r²SCAN gives BaPbHf2(BO3)4 in R-3 (temperature: 300) a highest directional κL at 300 K (r2SCAN) of 2.08 W/(m K), a Tr(κL)/3 of the isotopically pure material at 300 K (BTE, r2SCAN functional) of 1.84 W/(m K), a four-phonon scattering rate of heat-carrying phonons normalized to their total rate at 300 K (Boltzmann equation, r2SCAN functional) of 19.2 %, a κ-weighted median phonon MFP (r2SCAN, BTE, 300 K) of 3.8 nm, a lattice thermal conductivity along the a axis at 300 K from the Boltzmann transport equation with r2SCAN of 2.08 W/(m K) and a lattice thermal conductivity along the b axis at 300 K (BTE, r2SCAN) of 2.08 W/(m K). In the lab, Si2Te3 (hexagonal, P-31c) shows a band gap of 1.89 eV. HSE gives monoclinic Si2Te3 (silicon telluride) in C2 a calculated band gap Eg of 1.9 eV. DD-r2SCANH with spin-orbit coupling gives cubic Rh2BeO4 in Fd-3m a calculated band gap Eg of 2.9 eV. r2SCAN+rVV10 gives tetragonal Pb4CaSe5 in I4/m a formation energy of -1.0 eV atom⁻¹. r2SCAN+U predicts that monoclinic HfCu3O4 in C2/m has a maximum local magnetic moment of 0.67 μB, a spontaneous magnetization of 0.00 T and a FM stabilisation energy against the most favourable competing order of -6 meV per magnetic atom. HSE gives hexagonal NbNaO2 in P63/mmc (remark: without LO-TO splitting) a highest-frequency Γ mode without LO–TO splitting of 715 1/cm. GGA-PBEsol predicts that tetragonal PdRhNaSb in P4/nmm has a formation energy of -0.3 eV atom⁻¹. Experiment gives InVO4 (Cmcm) a bulk modulus of 69 GPa (CrVO4-type). r2SCAN+rVV10 predicts that indium vanadate-III has a bulk modulus of 88 GPa. r²SCAN gives orthorhombic CuGaS2 (copper gallium sulfide) in Pna21 a magnetization M of 0.0 μB/atom. Boltzmann equation in PET-MAD, on a structure that the potential relaxed and DFT didn't gives hexagonal MgSe (magnesium selenide) in P63mc (temperature: 300, grain: 20) an orientationally averaged lattice thermal conductivity κ_lat with grain-boundary scattering (d = 20 nm, T = 300 K, ML potential, BTE) of 5.22 W/(m K). HSE predicts that rhombohedral Pt3Rb4S5 in R-3 has a calculated smallest valence-to-conduction band separation at the same k-point of 2.71 eV. r2SCAN, of the electrons alone, at long wavelengths gives rhombohedral LuB3O6 in R3c a double refraction of 0.101 and a refractive index n of 1.699. r²SCAN predicts that monoclinic Fe4Te5 in P2/c has a bulk modulus of 15 GPa. r2SCAN+rVV10 predicts that 4H-SnS2 in P63mc has a magnetization M of 0.0 μB/atom. r²SCAN gives tetragonal WBa2O4 in I4/mmm a cell volume per atom of 16 Å³/atom. r²SCAN predicts that Na2YInSe4 in P2/c has a formation energy of -1.4 eV atom⁻¹. Experimentally, Hg2Mg (I4/mmm) has a formation enthalpy of -60.5 kJ/mol, or -0.209 eV/atom (298 K, Knudsen effusion mass spectrometry). r²SCAN predicts that tetragonal Hg2Mg in P4/nmm has a formation energy of -0.1 eV atom⁻¹. r²SCAN predicts that KNaZnIn2O5 in P3m1 has a magnetization M of 0.0 μB/atom. r²SCAN predicts that tetragonal HgCu2SiTe4 (101) in I-4 has a surface energy γ of 0.3 J/m^2. r2SCAN+U predicts that Cs5Tl3Ni8Cr12O48 in R3 (temperature: 300) has a Γ_4ph/Γ_total of heat-carrying phonons at 300 K (r2SCAN+U, BTE) of 23.8 % and a MFP above which phonons contribute half of κL at 300 K from the Boltzmann transport equation with r²SCAN+U of 27.5 nm. r2SCAN+rVV10 gives orthorhombic CdMgP8 in C2221 a magnetization M of 0.0 μB/atom. r²SCAN predicts that Ni2SbAs in P-6m2 has a calculated band gap Eg of 0.0 eV. GGA-PBEsol gives cubic NiS (nickel(II) sulfide) in P213 a shear modulus of elasticity of 32 GPa and a modulus of elasticity in tension of 86 GPa. r²SCAN predicts that tetragonal TaInPtO6 in P42nm has a shear modulus of elasticity of 88 GPa and a modulus of elasticity in tension of 235 GPa. Boltzmann equation in r2SCAN+U predicts that orthorhombic Co2La2O5 in Pnma (temperature: 300) has a mean phonon Γ/ω (r2SCAN+U, 300 K) of 4.1 % and a relative contribution of phonon coherences to the lattice thermal conductivity at 300 K (BTE, r2SCAN+U) of 23.23 %. r²SCAN gives tetragonal Al4RhSrSi2 in P4/mmm a formation energy of -0.6 eV atom⁻¹. a photodiode's simulation (drift-diffusion, with HSE06's gap and carriers and r2SCAN's spectrum) gives monoclinic zinc diarsenide (wavelength: 850, thickness: 600, diameter: 5, bias: 1.2, gap: HSE06, bands: hse06) a photodetector bandwidth of 66.42 GHz, a quantum efficiency at a wavelength of 850 nm of 88 %, a bandwidth-efficiency product (BEP) of 58.72 GHz and a saturation photocurrent per unit area of 23562.3 A/cm². In experiments on GeSe (Pnma), the formation enthalpy is -50.3 kJ/mol (298.15 K, fluorine combustion calorimetry). HSEsol predicts that hexagonal GeSe (germanium selenide) in P63mc has a formation energy of -0.1 eV atom⁻¹. In experiments on Al0.5Ga1.5O3 (alloy, monoclinic beta, C2/m), the band gap is 5.15 eV (film, XPS energy loss onset). HSE gives Ga3AlO6 in R-3 a calculated smallest valence-to-conduction band separation at the same k-point of 5.45 eV, a calculated Eg^SOC of 5.31 eV, a crystallographic density Dx of 5.91 g/cm³ and a decomposition energy ΔEd (compound minus competing phases) of 29 meV per atom. r²SCAN gives tetragonal Mo4N2H in I-4m2 a magnetization M of 0.0 μB/atom. r²SCAN gives tetragonal PtHo2SrO5 in P4/mbm a cell volume per atom of 13 Å³/atom. r2SCAN+U predicts that tetragonal NiBi2O4 in P4/ncc has a cell volume per atom of 15 Å³/atom.